DFT results

monoclinic Ag1 Cu1 Se4 Y2 (Cm, monoclinic) by r2SCAN → heat of formation -1.41 eV atom⁻¹
calcite-type magnesium carbonate, at 5 GPa by PBEsol (remark: without LO-TO splitting) → highest Γ-point phonon frequency 1472 cm⁻¹; vs experiment: MgCO3 (R-3c) at ambient pressure: highest zone-centre phonon = 1446 cm⁻¹ (single crystal, Raman)